First-principles data

crystal	symmetry	system	functional	remark	result	experimental value
LuCu2Si2	I4/mmm	in the CaCu2Si2 lattice	DFT-PBEsol	-	density of states within about 0.2 eV of the Fermi level 0.245 states/eV per atom	-
Ti2In	I4/mmm	in the Ti2Cd lattice	DFT-r2SCAN	-	density of states within about 0.2 eV of the Fermi level 1.090 states/eV per atom; mean Fermi velocity 2.898 10⁵ m/s; Drude plasma energy (mean over directions) 4.426 eV; Drude plasma energy (in the basal plane) 4.761 eV; Drude plasma energy (along c) 3.665 eV; resistivity times mean free path, ρλ (mean over directions) 9.117 10⁻¹⁶ Ω m²	-
TiCuAl2	P3m1	-	PW91	-	density of states within about 0.2 eV of the Fermi level 0.733 states/eV per atom	-
Al	-	-	DFT (LDA)	-	density of states within about 0.2 eV of the Fermi level 0.384 states/eV per atom; mean Fermi velocity 15.01 10⁵ m/s; Drude plasma energy (mean over directions) 12.57 eV; resistivity times mean free path, ρλ (mean over directions) 4.949 10⁻¹⁶ Ω m²	plasma energy = 14.9 eV, product of resistivity and mean free path = 7.6 10⁻¹⁶ Ω m² (single crystal, by Fuchs' model, residual resistivity against thickness)
hcp Li	P6_3/mmc	-	DFT-PBE	-	density of states within about 0.2 eV of the Fermi level 0.492 states/eV per atom; mean Fermi velocity 7.645 10⁵ m/s; shear modulus (Hill average) 4.54 GPa; Young's modulus (Hill average) 12.29 GPa; elastic constant C11 21.23 GPa; elastic constant C12 16.18 GPa	Li (bcc, Im-3m): shear modulus = 4.3 GPa; Li (phase not stated): Young's modulus = 11.5 GPa (83 K, low reliability)
Ir	-	[001]–[110] shear strain: +1.8%	DFT-PBE	-	density of states within about 0.2 eV of the Fermi level 0.961 states/eV per atom; mean Fermi velocity 7.547 10⁵ m/s; Drude plasma energy (mean over directions) 10.41 eV; resistivity times mean free path, ρλ (mean over directions) 3.727 10⁻¹⁶ Ω m²; energy relative to the unstrained cell 3.799 meV/atom; shear stress 4.705 GPa	Ir (Fm-3m): product of resistivity and mean free path = 3.8 10⁻¹⁶ Ω m² (film, 295 K, by Fuchs' model, Fuchs-Sondheimer fit of resistivity against thickness)
CaRh2Ge2	I4/mmm	-	DFT-r2SCAN	-	density of states within about 0.2 eV of the Fermi level 0.287 states/eV per atom	-
AlB2-type ScB2	-	ε_biax = +0.8% in the (10-10) plane	DFT-PBEsol	-	density of states within about 0.2 eV of the Fermi level 0.311 states/eV per atom; mean Fermi velocity 6.029 10⁵ m/s; Drude plasma energy (mean over directions) 5.630 eV; resistivity times mean free path, ρλ (mean over directions) 9.735 10⁻¹⁶ Ω m²; energy relative to the unstrained cell 1.974 meV/atom; mean in-plane stress, positive in tension 3.945 GPa	-
Ca2Pd2Mg	Immm	in the Ca2Pd2Ag lattice	DFT (LDA)	-	density of states within about 0.2 eV of the Fermi level 0.426 states/eV per atom	-
Ti3AlC	Pm-3m	ε_biax = -0.75% in the (001) plane	r2SCAN+rVV10	-	density of states within about 0.2 eV of the Fermi level 0.550 states/eV per atom; energy relative to the unstrained cell 1.996 meV/atom; mean in-plane stress, positive in tension -3.007 GPa	-
Mo2CSi	P-6m2	-	DFT (LDA)	-	density of states within about 0.2 eV of the Fermi level 0.381 states/eV per atom; mean Fermi velocity 4.284 10⁵ m/s	-
LaIr2	Fd-3m	-	DFT-PBEsol	doubtful	density of states within about 0.2 eV of the Fermi level 0.534 states/eV per atom	-
Lu	P63/mmc	-	DFT-PBEsol	-	density of states within about 0.2 eV of the Fermi level 1.638 states/eV per atom; mean Fermi velocity 3.048 10⁵ m/s; shear modulus (Hill average) 35.40 GPa; Young's modulus (Hill average) 86.01 GPa; elastic constant C11 99.34 GPa; elastic constant C12 30.08 GPa	shear modulus = 27.1 GPa (hcp, 300 K), Young's modulus = 68.4 GPa (hcp, 300 K), C11 = 86.23 GPa (single crystal, ultrasonic), C12 = 32 GPa (hcp, single crystal, 300 K)
L12 LaPd3	Pm-3m	-	DFT-PBEsol	-	density of states within about 0.2 eV of the Fermi level 0.238 states/eV per atom; mean Fermi velocity 7.495 10⁵ m/s; Drude plasma energy (mean over directions) 4.569 eV; resistivity times mean free path, ρλ (mean over directions) 18.75 10⁻¹⁶ Ω m²	-
TiS2	I4_1/amd	-	DFT-r2SCAN	doubtful	density of states within about 0.2 eV of the Fermi level 0.081 states/eV per atom	-
CoW2	Fm-3m	-	DFT-PBE	-	density of states within about 0.2 eV of the Fermi level 1.494 states/eV per atom; mean Fermi velocity 3.527 10⁵ m/s	-
B11 ZrAg	P4/nmm	external pressure of 6 GPa	optB88-vdW	-	density of states within about 0.2 eV of the Fermi level 0.544 states/eV per atom; mean Fermi velocity 5.172 10⁵ m/s	-
VSb2	I4/mcm	-	DFT-r2SCAN	-	density of states within about 0.2 eV of the Fermi level 0.709 states/eV per atom	-
ε-Ti2N	-	+2.4% [110] uniaxial strain, lateral dimensions fixed	DFT-PBEsol	-	density of states within about 0.2 eV of the Fermi level 0.489 states/eV per atom; Drude plasma energy (mean over directions) 3.764 eV; resistivity times mean free path, ρλ (mean over directions) 13.00 10⁻¹⁶ Ω m²; energy relative to the unstrained cell 8.660 meV/atom; uniaxial stress, positive in tension 9.299 GPa	-
B1 ZrC	-	-	DFT-PBE	-	density of states within about 0.2 eV of the Fermi level 0.154 states/eV per atom; mean Fermi velocity 5.622 10⁵ m/s	-
CuAl5	P2/m	-	DFT-PBE	-	density of states within about 0.2 eV of the Fermi level 0.382 states/eV per atom	-
TiW2	P-3m1	-	DFT-r2SCAN	-	density of states within about 0.2 eV of the Fermi level 0.978 states/eV per atom; mean Fermi velocity 3.794 10⁵ m/s; Drude plasma energy (mean over directions) 5.803 eV; Drude plasma energy (in the basal plane) 5.864 eV; Drude plasma energy (along c) 5.677 eV; resistivity times mean free path, ρλ (mean over directions) 7.246 10⁻¹⁶ Ω m²	-
collapsed tetragonal CaFe2As2	-	-	DFT-PBEsol	-	density of states within about 0.2 eV of the Fermi level 0.481 states/eV per atom; shear modulus (Hill average) 67.14 GPa; Young's modulus (Hill average) 165.9 GPa; elastic constant C11 229.0 GPa; elastic constant C12 72.88 GPa; elastic constant C13 62.16 GPa	-
ordered Sn0.5Ge0.5	P6_3mc	-	DFT-r2SCAN	-	density of states within about 0.2 eV of the Fermi level 0.017 states/eV per atom	-
kotulskite (PdTe)	P6_3/mmc	ε_[0001] = -1.2%, uniaxial	PBEsol+SOC	-	density of states within about 0.2 eV of the Fermi level 0.504 states/eV per atom; mean Fermi velocity 5.514 10⁵ m/s	-
HfAl2	I4/mmm	in the TiAl2 lattice	PW91	-	density of states within about 0.2 eV of the Fermi level 0.374 states/eV per atom; mean Fermi velocity 6.110 10⁵ m/s	-
Hf2ZrC2N	P-3m1	-	DFT-PBE	-	density of states within about 0.2 eV of the Fermi level 0.167 states/eV per atom	-
LiPt3	Pm-3m	on the lattice of LiAu3	SCAN	-	density of states within about 0.2 eV of the Fermi level 0.626 states/eV per atom; mean Fermi velocity 5.065 10⁵ m/s	-
HfNbC2	P4/mmm	-	DFT-PBEsol	-	density of states within about 0.2 eV of the Fermi level 0.298 states/eV per atom; mean Fermi velocity 7.072 10⁵ m/s; shear modulus (Hill average) 212.3 GPa; Young's modulus (Hill average) 510.1 GPa; elastic constant C11 549.3 GPa; elastic constant C12 189.6 GPa	-
HfZrCSi	P4/mmm	-	DFT-PBE	-	density of states within about 0.2 eV of the Fermi level 0.186 states/eV per atom; mean Fermi velocity 4.316 10⁵ m/s	-
LiGaGe	P6_3mc	-	DFT-PBE	doubtful	density of states within about 0.2 eV of the Fermi level 0.063 states/eV per atom	-
CsBi2	Fd-3m	-	optB88-vdW	doubtful	density of states within about 0.2 eV of the Fermi level 0.359 states/eV per atom	-